| compound | space group | case | functional | result | measured |
|---|---|---|---|---|---|
| Sr<sub>2</sub>YF<sub>7</sub> | I4, No. 79 | - | r²SCAN | net spin moment 0.00 μ_B/atom | - |
| Nb<sub>3</sub>Pd<sub>4</sub>C<sub>3</sub> | P3, No. 143 | - | r²SCAN | volumetric mass density 9.54 g/cm³; ΔE vs. competing phases 123 meV per atom; energy of cohesion 6.19 eV/atom; total DOS at the Fermi energy 0.72 per eV per atom | - |
| CoTeO<sub>4</sub> | I4<sub>1</sub>md, No. 109 | - | r2SCAN+U | net spin moment 0.00 μ_B/atom | - |
| SrTa3O4 | Cmmm | - | r²SCAN | V/N 13.8 Å³/atom | - |
| YBi<sub>2</sub>SbTe<sub>6</sub> | Pm, No. 6 | - | r2SCAN+rVV10 | computed bandgap 0.96 eV | - |
| Au<sub>5</sub>BO<sub>4</sub> | P1, No. 1 | - | r²SCAN | V/N 15.2 Å³/atom | - |
| NbCoP<sub>2</sub> | P-3m1, No. 164 | - | r2SCAN+rVV10 | V/N 13.7 Å³/atom | - |
| Mg2MoO5 | P-1 | - | r²SCAN | enthalpy of formation -2.52 eV/atom | - |
| MoNi4P | C2/m | - | r²SCAN | enthalpy of formation -0.24 eV/atom | - |
| Nb<sub>2</sub>Cr<sub>2</sub>Mn<sub>2</sub>Ga<sub>3</sub>C<sub>3</sub> | C2/c, No. 15 | - | r²SCAN | bulk modulus 142 GPa | - |
| SrCo2NbN3 | Cmmm | - | r²SCAN | V/N 15.1 Å³/atom | - |
| NiCr2ZrO6 | P-1 | - | r2SCAN+U+rVV10 | V/N 10.7 Å³/atom | - |
| ZrSi<sub>2</sub>O<sub>6</sub> | C2/c, No. 15 | - | r²SCAN | volumetric mass density 3.50 g/cm³; ΔE vs. competing phases 58 meV per atom; energy of cohesion 6.77 eV/atom | - |
| Cs2BaSnTe4 | I-42m | - | r2SCAN+rVV10 | V/N 42.5 Å³/atom | - |
| LiAlCr4S8 | F-43m | - | HSE | computed bandgap 2.58 eV | - |
| Ge<sub>6</sub>AsTe<sub>6</sub>Br<sub>3</sub> | R3m, No. 160 | - | vdW-DF-cx | V/N 31.3 Å³/atom | - |
| LiBO<sub>2</sub> | Pca2<sub>1</sub>, No. 29 | - | r²SCAN | V/N 7.2 Å³/atom | LiBO2 (P21/c): volume = 9.26 Å³/atom (diffraction) |
| RbPaS<sub>3</sub> | I4/mcm, No. 140 | - | HSEsol | computed bandgap 2.19 eV | - |
| Sr2YBiSe5 | P4/mmm | - | r²SCAN | volumetric mass density 5.27 g/cm³; ΔE vs. competing phases 261 meV per atom; energy of cohesion 4.05 eV/atom; total DOS at the Fermi energy 0.12 per eV per atom | - |
| AlF | I4mm, No. 107 | - | r²SCAN | volumetric mass density 2.40 g/cm³; ΔE vs. competing phases 356 meV per atom; energy of cohesion 4.46 eV/atom; total DOS at the Fermi energy 0.16 per eV per atom | - |
| Ga<sub>3</sub>VO<sub>6</sub> | Pna2<sub>1</sub>, No. 33 | - | r2SCAN+U | net spin moment 0.00 μ_B/atom | - |
| MoF3 | R-3c | - | r2SCAN+U | stabilisation energy of spiral magnetic order with respect to the lowest-energy collinear order 0.0 meV per magnetic atom; portion of the energy cost of twisting the magnetic order offset by frustrated couplings 0.00 %; canting angle from collinear alignment of the spin spiral's closest spins that rotate relative to each other 0.00 degrees; spin rotation per unit length along the spiral propagation direction 0 ° per nm | - |
| LiScMg<sub>2</sub>Cr<sub>4</sub>Si<sub>4</sub> | P4/nmm, No. 129 | - | r²SCAN | V/N 16.6 Å³/atom | - |
| HgGa<sub>2</sub>S<sub>2</sub> | P-3m1, No. 164 | - | r2SCAN+rVV10 | V/N 22.9 Å³/atom | - |
| Ba<sub>2</sub>V<sub>5</sub>Sb<sub>5</sub> | I4/m, No. 87 | - | r²SCAN | enthalpy of formation -0.45 eV/atom | - |
| Zn<sub>3</sub>HfPN<sub>5</sub> | P2<sub>1</sub>/c, No. 14 | - | r2SCAN+rVV10 | enthalpy of formation -0.73 eV/atom | - |
| Cs<sub>2</sub>SrSi<sub>4</sub> | P2<sub>1</sub>3, No. 198 | - | r²SCAN | V/N 34.0 Å³/atom | - |
| TeS2 | C2 | carriers: electrons | full matrix elements in PBEsol, on HSE06's bands | μ<sub>e</sub> from full e–ph matrix elements 19 cm² V⁻¹ s⁻¹ | - |
| YCoRu | Imma, No. 74 | (0 1 1)-oriented surface | r²SCAN | WF 2.70 eV | - |
| La<sub>2</sub>TbTiO<sub>6</sub> | P2<sub>1</sub>/c, No. 14 | - | r2SCAN+U | volumetric mass density 6.82 g/cm³; ΔE vs. competing phases 39 meV per atom | - |
| V<sub>3</sub>Ni<sub>2</sub>N | P4<sub>1</sub>32, No. 213 | - | r²SCAN | volumetric mass density 7.34 g/cm³; ΔE vs. competing phases 53 meV per atom; energy of cohesion 5.30 eV/atom; total DOS at the Fermi energy 0.94 per eV per atom | - |
| LiCa<sub>4</sub>B<sub>3</sub>N<sub>6</sub> | Im-3m, No. 229 | - | r²SCAN | G 53 GPa; Young's modulus 132 GPa | - |